Calculated properties

Ni4PdCo [P3m1], +2.4% uniaxial strain parallel to [11-20] by EAM (force field) → volume 11.9 Å³ per atom
Pt2LaSi2 [I4/mmm] by WC → volume 18.1 Å³ per atom
ZrHf3Y4Sb4 [C2/m] by r²SCAN → volume 25.1 Å³ per atom
FeMn5 [P-62m] by MEAM (force field) → volume 12.3 Å³ per atom
VNi3 [Fmmm] by PET-OMat-S (machine-learned potential) → volume 11.2 Å³ per atom; vs experiment: VNi3 (I4/mmm): volume 11.14 Å³/atom (diffraction)
AlGaNAs [P3m1], at 6 gigapascals by GGA-PBEsol → volume 15.6 Å³ per atom
Pt3Se4TeS [Cm] by rVV10 → volume 22.2 Å³ per atom
Hg3CdTe4 [Amm2] by LDA → volume 33.8 Å³ per atom
TiAg3LiSeS3 [R3m] by SevenNet-0+D3(BJ) (machine-learned potential) → volume 23.2 Å³ per atom
AlMo2 [P6_3/mmc] by HSE → volume 15.1 Å³ per atom
HfMo2SiC4 [P3m1] by GGA-PBEsol → volume 12.7 Å³ per atom
SbGa3Se4Te2 [Cm] by HSE → volume 30.4 Å³ per atom
TaHfB4 [P6/mmm] by TM → volume 9.4 Å³ per atom
LuIn2Al [P4/mmm] by rVV10 → volume 22.8 Å³ per atom
ScAlN2 [C2/m], biaxially strained by +1.5% in the (100) plane by GGA-PBEsol → volume 10.1 Å³ per atom
Al3Ni8B [P422] by LDA → volume 10.8 Å³ per atom
V2Zr4CN5 [P3m1] by GGA-PBEsol → volume 10.8 Å³ per atom
sphalerite (ZnS) by r²SCAN → volume 19.6 Å³ per atom; vs experiment: volume 19.09 Å³/atom (diffraction)
GaLiY [P6_3/mmc], at 4 gigapascals by r2SCAN+SOC → volume 19.8 Å³ per atom
NbHf [Cmmm] by r²SCAN → volume 19.8 Å³ per atom
AlGa4N4As [R3m] by HSE → volume 13.1 Å³ per atom
CuSi2P3 [Imm2], at 12 gigapascals by PET-OMAD-S (machine-learned potential) → volume 16.1 Å³ per atom
Li3MgLa2Pd4 [C222] by optB88-vdW → volume 20.2 Å³ per atom
In3Al3Fe4Mn2 [I4/mmm] by HISS → volume 16.7 Å³ per atom
ZnCd2S2Te [P3m1] by r2SCAN+D3(BJ) → volume 26.0 Å³ per atom
FeGeF6 [R-3] by r²SCAN → volume 12.1 Å³ per atom
Ga3BP4 [P-4m2], biaxially strained by +2.25% in the (001) plane by rSCAN → volume 18.4 Å³ per atom
Y2Mg [P4/mmm] by PET-OMat-S (machine-learned potential) → volume 29.3 Å³ per atom
Ti2Nb2CN3 [Pm] by r²SCAN → volume 10.5 Å³ per atom
hexagonal close-packed Ti, +1% uniaxial strain parallel to [0001] by HSE → volume 17.3 Å³ per atom; vs experiment: unstrained Ti (P63/mmc): volume 17.66 Å³/atom (diffraction)
WTa2SiC4 [P3m1], biaxially strained by +0.8% in the (0001) plane by HSEsol → volume 12.7 Å³ per atom
GaInP2 [P-4m2], periodic 2/2 multilayer by PET-OMAD-S (machine-learned potential) → volume 22.7 Å³ per atom